DFT results

HSE06 gives KLiTiCrSe₄ (space group P2/m) a maximum spin magnetic moment on a single atom of 3.172 μ_B.
r2SCAN predicts that the (010) surface plane of europous iodide (space group Pbca) (film thickness 14.8 Å) has a maximum spin magnetic moment on a single atom of 6.982 μ_B.
r2SCAN predicts that the (001) surface of LaFeF6 (space group Fm-3m) (12.8 Å film) has a maximum spin magnetic moment on a single atom of 4.191 μ_B.
LDA+U gives the (100) surface plane of CdNiF₄ (space group Cmmm) (film thickness 10.4 Å) a maximum spin magnetic moment on a single atom of 1.778 μ_B.
r2SCAN+rVV10 predicts that the (001) surface of Cr2TeO6 (space group P42/mnm) (13.7 Å film) has a maximum spin magnetic moment on a single atom of 2.568 μ_B.
PBEsol gives a S_O center (6-fold site) in orthorhombic La₂CoO₄ (1/16 substitution) a maximum spin magnetic moment on a single atom of 1.483 μ_B.
rVV10 predicts that an atomically thin sheet of HfVSnS₆ (space group Cm) (2 ML) has a maximum spin magnetic moment on a single atom of 1.009 μ_B.
HSE06 gives SrEu₃Mg₄Bi₈ (space group Amm2) a maximum spin magnetic moment on a single atom of 7.020 μ_B and an energy relative to the composition-weighted average of EuMgBi₂ and SrMgBi₂ in their I4/mmm forms of -0.029 meV atom⁻¹.
WC gives nickel tantalate (space group P4₂/mnm) a maximum spin magnetic moment on a single atom of 1.566 μ_B. In the lab, NiTa2O6 (P42/mnm) shows an ordered moment of 1.93 μB (tri-rutile, for Ni, 2 K, neutron powder diffraction).
HISS gives a Ru_Pb center in α-plumbous oxide (space group P4/nmm) (1/16 substitution) (remark: doubtful: differences from other cells or methods may come from unequal k-meshes, smearings or other settings) a maximum spin magnetic moment on a single atom of 1.416 μ_B.
HSE06 gives dipotassium nickel tetrafluoride (space group I4/mmm) (remark: not the ground state) a maximum spin magnetic moment on a single atom of 1.768 μ_B. Experiment gives K2NiF4 (I4/mmm) an ordered moment of 2 μB (K2NiF4 type, for Ni).
PBEsol gives SrMoGeO₅ (space group C2/c) (remark: doubtful: the moment doesn't fit the electron count, so bands are partly filled on this k-mesh) a maximum spin magnetic moment on a single atom of 0.927 μ_B.
HSE06 predicts that the (100) surface plane of Cu₂NiO₃ (space group Pmmn) (film thickness 3.9 Å) (remark: not the ground state) has a maximum spin magnetic moment on a single atom of 1.717 μ_B.
r2SCAN+rVV10 gives the (100) surface plane of SrCuNiF₆ (space group C2) (film thickness 5.4 Å) a maximum spin magnetic moment on a single atom of 1.709 μ_B.
r2SCAN predicts that the (100) surface plane of Cs₂VF₄ (space group I4/mmm) (film thickness 6.3 Å) (remark: not the ground state) has a maximum spin magnetic moment on a single atom of 2.416 μ_B.
rSCAN gives CuRhF₆ (space group R-3) a maximum spin magnetic moment on a single atom of 0.923 μ_B.